Computed values

When GdBiFe2O6 (alloy, Pnma) is measured, the band gap is 1.8 eV (UV-vis absorption). At the HSE06 level, GdBiFe2O6 (Pmn21) shows a computed min. direct gap of 3.22 eV, a computed band-gap energy (incl. SOC) of 3.02 eV, a D_calc of 8.14 g/cc and a decomposition energy (negative if stable) of 44 meV/atom. At the HSE06 level, ordered PbSb0.25P0.75 (P-3) shows a computed min. direct gap of 0.93 eV. According to HSE06, Ta2SnO6 (P-31m) has a computed min. direct gap of 3.26 eV. In experiments on Ga0.25Al0.75As (alloy, F-43m), the smallest direct gap is 2.42 eV (300 K, Schottky barrier photoresponse) and the band gap is 2.0 eV (300 K, indirect, Schottky barrier photoresponse). According to HSE06, ordered Ga0.25Al0.75As (I-42m) has a computed min. direct gap of 2.10 eV, a computed band-gap energy (incl. SOC) of 1.99 eV, a D_calc of 4.08 g/cc and a decomposition energy (negative if stable) of 3 meV/atom. According to HSE06, ordered Cs0.25Rb0.75IrTaO6 (C2) has a computed min. direct gap of 1.70 eV. At the HSE06 level, BaPbSe2 (I41/amd) shows a computed min. direct gap of 2.24 eV and a computed band-gap energy (incl. SOC) of 1.52 eV. At the HSE06 level, InAgTl2Sb2Te2Se4 (P-3m1) shows a computed min. direct gap of 0.66 eV. According to HSE06, AlMg2AgTe4 (I-4) has a computed min. direct gap of 2.51 eV. At the HSE06 level, Pb2Lu2O5 (P-4m2) shows a computed min. direct gap of 2.95 eV and a computed band-gap energy (incl. SOC) of 2.72 eV. According to HSE06, CO2 (R-3m) has a computed min. direct gap of 9.43 eV. According to HSE06, Bi3Mg4Ba2Sb (P3m1) has a computed min. direct gap of 1.27 eV. At the HSE06 level, CdI2-type SiS2 shows a computed min. direct gap of 2.86 eV. At the HSE06 level, chalcopyrite SnBeAs2 (I-42d) shows a computed min. direct gap of 1.55 eV. According to r2SCAN, Ti2LiN3 (Immm) has a computed min. direct gap of 1.13 eV. At the HSE06 level, Si3As4 (C2/m) shows a computed min. direct gap of 1.44 eV. At the HSE06 level, ordered Cs0.25Na0.75GaSb4 (P21/m) shows a computed min. direct gap of 0.81 eV.